First-principles data

## silica (SiO₂) in No. 33, (010) slab, 14.3 Å slab
HSE03 results
EA: 3.96 eV
observed: SiO2 (amorphous): electron affinity = 0.9 eV (300 K, approximate)

## ScGaAlN3 in P3m1, (11-20) surface, 4.6 Å film
DFT-PBE results
EA: 3.63 eV

## Mg2SSe in R-3m, (11-20) surface, 9.4 Å film
DFT (LDA) results
EA: 3.90 eV

## In₅GaSe₅S in No. 8, freestanding sheet, N = 2 layers
PBE+D3(BJ) results
remark: doubtful
EA: 4.40 eV

## LaScAl₂O₆ (100) in No. 44, 10.6 Å slab
DFT-HSE06 results
remark: doubtful: the cells may differ in a second way, such as a distortion that only some of them made, so their differences needn't come from the stated change
EA: 1.72 eV

## bismuth telluride (Bi₂Te₃) in No. 166, freestanding sheet, N = 2 layers
HSE06@PBE results
EA: 4.25 eV
observed: Bi2Te3 (R-3m): electron affinity = 5.2 eV

## orthorhombic ZnGeN2 in Pna21, (100) surface, 8.2 Å film
DFT-PBEsol results
EA: 4.49 eV

## Al₂NP (112̄0) in No. 160, 10.3 Å slab
rSCAN results
EA: 4.00 eV

## demicheleite-(I) (bismuth sulfoiodide) in No. 62, (010) slab, 6.2 Å slab
PW91 results
EA: 4.11 eV
observed: BiSI (Pnma): electron affinity = 4.3 eV (film, nanostructure, UPS ionisation energy minus optical gap)

## Si₃Ge₂Sn (100) in No. 44, 4.1-Å-thick slab passivated with hydrogen
SCAN results
EA: 3.27 eV

## Ge3Si in P3m1, (11-20) surface, 5.9 Å film, hydrogen-capped
DFT-PBE results
EA: 3.07 eV

## bismuth antimonide (BiSb) in No. 160, (112̄0) slab, 11.1 Å slab
DFT-PBEsol results
EA: 4.32 eV